Calculated properties

Calculations on CaCuO2 in P4/mmm (-1% uniaxial strain along [100]) with SevenNet-0 (machine-learned potential) (remark: without LO-TO splitting) yield a highest zone-center phonon of 574 cm⁻¹. Measurements on CaCuO2 (infinite-layer, P4/mmm) find a highest zone-centre phonon of 573 cm⁻¹ (film, 300 K, infrared reflectivity).
Calculations on ordered Mg₀.₅Zn₀.₅S in #160 (under biaxial strain of -4.5% in the (0001) plane, other dimensions fixed) with AM05 yield a theoretical band gap of 2.75 eV.